We ran DFT (r2SCAN) on Pt substituting for Ir in Ti2Ir2Au in No. 127 (1/12 substitution) and found that its substitutional energy is -0.4 eV. We ran DFT (PBEsol) on a neutral Zr vacancy in LaZrTe3 in No. 12 (simulation box of 30 atoms) and found that its near-Fermi-level density of states (DOS, window half-width ≈ 0.4 eV) is 0.402 states/eV per atom. When a neutral Se vacancy in Sc5Se4 in No. 87 (simulation box of 27 atoms) is calculated with DFT (PBEsol), the near-Fermi-level density of states (DOS, window half-width ≈ 0.4 eV) is 0.877 states/eV per atom. When the (110) surface of Ca3SnSe4 in P4/mmm (8.8 Å film) is calculated with hybrid DFT (HSE06), the mean distance to the closest neighbouring atom is 2.926 Å, the slab thickness between the outermost nuclei is 6.024 Å and the minimum interatomic distance is 2.874 Å. When C substituting for N in Th2NAsO in No. 156 (1/6 substitution) is calculated with DD-RSH-CAM, the calculated maximum bandgap in the neighbourhood of the Fermi energy is 0.715 eV, the calculated E_LUMO − E_HOMO is 0.535 eV, the total magnetic moment per cell is 1 μ_B and the largest atomic spin magnetic moment is 0.325 μ_B. When Zr4GaGe7 in No. 5 is calculated with DFT (LDA), the near-Fermi-level density of states (DOS, window half-width ≈ 0.4 eV) is 0.244 states/eV per atom. When a neutral Hf vacancy (site 1 of 2) in HfTaNbC3 in No. 99 (simulation box of 48 atoms) is calculated with r2SCAN+SOC, the near-Fermi-level density of states (DOS, window half-width ≈ 0.4 eV) is 0.266 states/eV per atom. We ran DFT (PBEsol) on Ta3NbCo8Ga4 in No. 221 and found that its mixing energy relative to TaCo2Ga and NbCo2Ga in the Fm-3m structure is -0.281 meV per atom. When the (010) surface of SrAu2SnS4 in I222 (19.0 Å film) is calculated with DFT (r2SCAN), the IP is 5.6 eV. We ran hybrid DFT (HSE06) on O substituting for C (site 3 of 7) in V2Ta3Nb2C7 in No. 160 (14.3% O doping) and found that its near-Fermi-level density of states (DOS, window half-width ≈ 0.4 eV) is 0.367 states/eV per atom. We ran DFT (r2SCAN) on a (110)-oriented slab of Ir2CoGe4 (around 10 Å in thickness, indices relative to the ordered structure's axes, outermost Ge exchanged for Al) and found that its vacuum work function is 4.5 eV. We ran PBEsol+D3(BJ) on neutral interstitial H in RbLiSe in No. 129 (simulation box of 24 atoms) and found that its total magnetic moment per cell is 0.997 μ_B and its largest atomic spin magnetic moment is 0.484 μ_B. When a (10-10) slab of kotulskite (PdTe) (thickness t = 3.6 Å) is calculated with SCAN+rVV10, the vacuum work function is 4.7 eV. We ran DFT (PBEsol) on Rb3ZnH5 in No. 140 and found that its calculated maximum bandgap in the neighbourhood of the Fermi energy is 3.049 eV and its calculated E_LUMO − E_HOMO is 3.049 eV. We ran DFT (r2SCAN) on InAl3Sb4 in No. 1 and found that its volume per atom is 31 Å³ per atom. We ran DFT (r2SCAN) on TlCoB2O6 in No. 148 and found that its unit-cell parameter a is 4.693 Å and its unit cell dimension c is 15.02 Å. We ran HISS on a (100) slab of YAu2Ga2 in No. 129 (thickness t = 4.3 Å) (remark: doubtful: the cells may differ in a second way, such as a distortion that only some of them made, so their differences needn't come from the stated change) and found that its vacuum work function is 4.2 eV. We ran OFR2 on neutral interstitial He in Ti6NbBi in No. 38 (simulation box of 32 atoms) and found that its near-Fermi-level density of states (DOS, window half-width ≈ 0.4 eV) is 1.173 states/eV per atom. In experiments on VN (Fm-3m), the Debye temperature is 527 K (NaCl type, 298 K, diffraction, X-ray Debye-Waller factors). In experiments on VN (Fm-3m), the Poisson's ratio is 0.256 (film, VRH average of measured elastic constants). When rocksalt VN is calculated with DFT (PBEsol), the Poisson's ratio (Voigt–Reuss–Hill average) is 0.279, the vL (polycrystal) is 9.578 km s⁻¹, the vt (polycrystal) is 5.304 km s⁻¹ and the Debye temperature from elastic constants is 863.2 K. We ran r2SCAN+SOC on W substituting for Sc in ScRhPt2 in No. 123 (1/8 substitution) and found that its near-Fermi-level density of states (DOS, window half-width ≈ 0.4 eV) is 0.675 states/eV per atom. When HfB12 in Fm-3m is calculated with r2SCAN+SOC, the near-Fermi-level density of states (DOS, window half-width ≈ 0.4 eV) is 0.093 states/eV per atom. We ran DFT (PBEsol) on the (010) surface of Cr5Fe3 in Cmmm (9.9 Å film) (remark: doubtful) and found that its specific surface energy is 3.3 J m-2. When a neutral Si vacancy (site 3 of 4) in Ge7Si4C in No. 8 (simulation box of 36 atoms) is calculated with hybrid DFT (HSE06), the near-Fermi-level density of states (DOS, window half-width ≈ 0.4 eV) is 0.110 states/eV per atom. When a (110) slab of VCrIrSi in No. 216 (thickness t = 6.2 Å) is calculated with DFT (PBEsol) (remark: doubtful), the magnetic moment per atom is 0.4 μB per atom.